Simulation summary

As measured, BiSI (Pnma) has a formation enthalpy of -121.7 kJ/mol (powder, 298 K, EMF of concentration cells). With r2SCAN+D4, we obtain for bismuth sulfide iodide in P4/mmm an enthalpy of formation of -0.3 eV per atom.
Calculations on GaSbO4 in Pmn21 with hybrid DFT (HSE06) yield an enthalpy of formation of -1.5 eV per atom.
With DFT (r2SCAN), we obtain for IInLi in C2/m an enthalpy of formation of -0.8 eV per atom.
Calculations on IrLi2MgSi in R3m with DFT (r2SCAN) yield an enthalpy of formation of -0.5 eV per atom.
Calculations on Au2Cl5Rb2 in P-1 with rev-vdW-DF2 yield an enthalpy of formation of -1.1 eV per atom.
Calculations on Ba2Ir in Fm-3m with r2SCAN+rVV10 yield an enthalpy of formation of -0.2 eV per atom.
With r2SCAN+rVV10, we obtain for Ca3Mg2P8 in C2/m an enthalpy of formation of -0.9 eV per atom.
With DFT (r2SCAN), we obtain for stannite-type Cu2SiTe4Zn an enthalpy of formation of -0.2 eV per atom.
With r2SCAN+rVV10, we obtain for CsAgZnS2 in Cmme an enthalpy of formation of -0.9 eV per atom.
With DFT (r2SCAN), we obtain for KNi3HgS2 in R-3m an enthalpy of formation of -0.5 eV per atom.
Calculations on LiCaPd in Pnma with DFT (PBEsol) yield an enthalpy of formation of -0.4 eV per atom.
With r2SCAN+rVV10, we obtain for bismuth sodium titanate in R3 an enthalpy of formation of -2.7 eV per atom.